DFT results

| compound | space group | system | method | remark | result | measured |
|---|---|---|---|---|---|---|
| MgCdHgTe3 | P3m1, No. 156 | - | PBEsol | - | conduction-band effective mass 0.03 m_0 | - |
| LaAg2Al3 | P6/mmm | - | PBE | without LO-TO splitting | highest-frequency Γ mode without LO–TO splitting 368 1/cm | - |
| Zr2CSi | Pmmn, No. 59 | - | LDA | doubtful: it includes the strain energy of another functional's geometry | formation energy from the elements -0.73 eV/atom | - |
| MgZnO2 | P-3m1 | - | HSE06@PBE | - | calculated band gap 3.79 eV | MgZnO2 (alloy, P63mc): band gap 4.5 eV (film) |
| Ta2TiVC4 | C2/m, No. 12 | - | PET-OMAD-S (machine-learned potential) | - | min. optical phonon freq. at Γ (imag. as negative) 127.0 1/cm | - |
| CsPdFeF5 | Imma, No. 74 | - | PBE+U | - | lattice parameter a 6.829 angstrom; lattice parameter b 7.626 angstrom; c lattice constant 10.89 angstrom | - |
| Ga2Al2N3As | Cm, No. 8 | -0.75% uniaxial strain along [001] | PET-OMAD-S (machine-learned potential) | - | volume 13.3 Å³ per atom | - |
| InNbO4 | P-4m2, No. 115 | - | PBE | - | conduction-band effective mass 0.69 m_0 | - |
| cubic perovskite LaAlO3 | - | - | PBEsol | - | min. optical phonon freq. at Γ (imag. as negative) 153.8 1/cm | - |
| CdSTe4 | Pmn21, No. 31 | - | MS2 | doubtful: it includes the strain energy of another functional's geometry | formation energy from the elements 0.10 eV/atom | - |
| C15 YCo2 | - | - | PBEsol | - | D(E) averaged from about 0.2 eV below to about 0.2 eV above EF 1.275 states/eV per atom; spin polarization ratio near the Fermi energy -45.41 %; maximum local spin moment 0.988 μB | - |
| PbSi5C3Ge3 | P3m1, No. 156 | +1.5% uniaxial strain along [1-100] | MACE-MPA-0 (machine-learned potential) | - | volume 17.2 Å³ per atom | - |
| Zn3SeTe2 | P3m1, No. 156 | -1% biaxial strain in the (0001) plane | r2SCAN | - | strain perpendicular to the (0001) plane 0.516 % | - |
| ordered Ga0.5Al0.5P | R3m, No. 160 | +1.5% uniaxial strain along [1-100] | PBE | - | lattice parameter a 3.933 angstrom; c lattice constant 19.02 angstrom; ρ 3.131 g/cm³; nearest-neighbor distance averaged over all atoms 2.385 angstrom; shortest Al–neighbor distance in the first coordination shell 2.382 angstrom; maximum first-shell Al–neighbour separation r_max 2.396 angstrom | - |
| L12 YAl3 | Pm-3m | - | LDA | - | VRH Poisson's ratio 0.183; longitudinal wave speed cL in a polycrystal 6.761 km s⁻¹; transverse acoustic velocity vT in polycrystalline form 4.209 km s⁻¹; elastic Debye temperature θD 523.2 K | - |
| SrPbPI | R3m, No. 160 | - | rev-vdW-DF2 | - | formation energy from the elements -1.10 eV/atom | - |
| PbZnSe2 | P3m1, No. 156 | - | LDA | - | min. optical phonon freq. at Γ (imag. as negative) 20.91 1/cm | - |
| nisbite (NiSb2) | - | +1.6% biaxial strain in the (010) plane, other dimensions held | PET-MAD-S 1.6 (machine-learned potential) | without LO-TO splitting | highest-frequency Γ mode without LO–TO splitting 226 1/cm | - |
| PtPdNi2Si4 | Pm, No. 6 | +1.6% biaxial strain in the (001) plane | PET-OMat-S (machine-learned potential) | - | volume 13.9 Å³ per atom | - |
| HfZrVGeO8 | I-4, No. 82 | - | PBEsol | - | D(E) averaged from about 0.4 eV below to about 0.4 eV above EF 0.193 states/eV per atom; spin polarization ratio near the Fermi energy 96.05 %; maximum local spin moment 0.914 μB | - |
| ordered Ge0.5Si0.5O2 | I-4, No. 82 | -1.5% biaxial strain in the (110) plane | PBE | - | c lattice constant 7.405 angstrom; ρ 2.929 g/cm³; nearest-neighbor distance averaged over all atoms 1.667 angstrom; shortest Ge–neighbor distance in the first coordination shell 1.770 angstrom; maximum first-shell Ge–neighbour separation r_max 1.770 angstrom; strain perpendicular to the (110) plane 0.896 % | - |
| CoPtAl2 | Fm-3m, No. 225 | - | PBE | - | ρ 9.591 g/cm³; nearest-neighbor distance averaged over all atoms 2.587 angstrom; lattice parameter a 5.975 angstrom; average Pt-site bond length (8 nearest neighbors) 2.587 angstrom | - |
| NiTiO3 | R3c, No. 161 | - | r2SCAN | - | conduction-band effective mass 2.87 m_0 | - |
| AgRu3 | Pm-3m, No. 221 | - | PBE+D3(BJ) | - | elastic tensor component C12 188.6 GPa; elastic tensor component C44 143.0 GPa; maximum local spin moment 0.521 μB; VRH Poisson's ratio 0.294; longitudinal wave speed cL in a polycrystal 5.848 km s⁻¹; transverse acoustic velocity vT in polycrystalline form 3.161 km s⁻¹ | - |